1. monoclinic Ga4P2AsSb in Cm: GGA-PBE average volume per atom 23.7 Å3/atom
2. trigonal WMoS2Se2 in P3m1: DFT-LDA average volume per atom 18.2 Å3/atom
3. rhombohedral ordered Sn0.25Si0.75 in R-3m, on the lattice of GeSi3: GGA-PBEsol lowest Γ-point phonon frequency excluding acoustic modes (imaginary reported as negative) -93.28 cm^-1
4. tetragonal HfNbN2 in P4/mmm: PET-MAD-S 1.6 (machine-learned potential) average volume per atom 11.2 Å3/atom
5. rhombohedral ZnSiN2 (zinc silicon nitride) in R3m, -1.2% biaxial strain in the (0001) plane: GGA-PBEsol lowest Γ-point phonon frequency excluding acoustic modes (imaginary reported as negative) 161.8 cm^-1
6. orthorhombic CsCuSe2 in Cmcm: GGA-PBEsol (remark: doubtful) harmonic average of the effective mass of holes over crystal directions 3.605 m0
7. tetragonal ScZnInC2 in P-4m2: GGA-PBE (remark: doubtful: the gap is so narrow that the bands may be inverted) harmonic average of the effective mass of holes over crystal directions 0.346 m0
8. monoclinic Rb2AgPO4 in P2_1/m: vdW-DF (remark: doubtful: it includes the strain energy of another functional's geometry) enthalpy of formation -1.90 eV atom⁻¹
9. rhombohedral In3Al2As3P2 in R3m: GGA-PBE enthalpy of formation -0.32 eV atom⁻¹
10. PrCoCdIn3 in Cmcm: GGA-PBE unit cell dimension a 4.385 Å, b lattice parameter 17.20 Å, cell length c 7.259 Å
11. tetragonal Zr6Fe7Ga16 in I4/mmm: GGA-PBE net spin moment 0.05 μB per atom
12. monoclinic Sn3CO8 in C2: GGA-PBEsol D_calc 5.546 g/cc, mean nearest-neighbour distance 1.763 Å, unit cell dimension a 5.903 Å, b lattice parameter 5.716 Å, cell length c 8.810 Å, lattice parameter β (conventional cell) 91.65 °
13. hexagonal ordered Ge0.5Si0.5C in P-6m2: rev-vdW-DF2 average volume per atom 15.1 Å3/atom
14. B2 NiAl in Pm-3m: rSCAN DOS within ~0.2 eV of E_F 0.395 states/eV per atom, mean Fermi speed 7.650 10⁵ m/s
15. zinc-blende ZnS in F-43m, -1% uniaxial strain along [111]: revPBE+D3(BJ) ΔE vs. the undeformed cell 0.786 meV atom⁻¹, σ_uniaxial (tensile > 0) -1.331 GPa
16. tetragonal PbBi in P4/mmm: GGA-PBE unit cell dimension a 3.533 Å, cell length c 5.172 Å, D_calc 10.70 g/cc, mean nearest-neighbour distance 3.533 Å, shortest interatomic distance involving Pb 3.533 Å
17. SnSi7 in P3m1, +2.4% uniaxial strain along [0001]: GFN1-xTB (tight binding) DOS within ~0.2 eV of E_F 0.157 states/eV per atom, ΔE vs. the undeformed cell 5.941 meV atom⁻¹, σ_uniaxial (tensile > 0) 3.143 GPa
18. trigonal ordered NbSe1.5Te0.5 in P-3m1, P-3m1 order with 5% unlike pairs: PBE+D3(BJ) D_calc 7.033 g/cc, mean nearest-neighbour distance 2.623 Å, unit cell dimension a 3.471 Å, cell length c 24.90 Å
19. rhombohedral CsMnCl3 (cesium manganese chloride) in R3m: GGA-PBEsol average volume per atom 26.5 Å3/atom [experimental value: volume 28.11 Å³/atom (diffraction)]
20. fcc iridium in Fm-3m: GGA-PBEsol average volume per atom 14.1 Å3/atom [experimental value: volume 14.15 Å³/atom (diffraction)]
21. copper(I) bromide-IV: PBE+D3(BJ) (remark: doubtful) mean clamped-ion dielectric constant 5.633, long-wavelength index of refraction (isotropic average) 2.373 [experimental value: CuBr (zincblende, F-43m): electronic permittivity 4.08, refractive index 2.16 (single crystal, at 535 nm, 298 K)]
22. monoclinic FePS3 (iron phosphorus trisulfide) in C2/m: r2SCAN meta-GGA (remark: not the ground state) net spin moment 0.00 μB per atom
23. monoclinic Pb4S2SeTe in P2/m: GGA-PBE lowest Γ-point phonon frequency excluding acoustic modes (imaginary reported as negative) -27.53 cm^-1
24. Ba2BiNbO6 in P4/mmm: SevenNet-0 (machine-learned potential) second-order elastic constant C44 33.71 GPa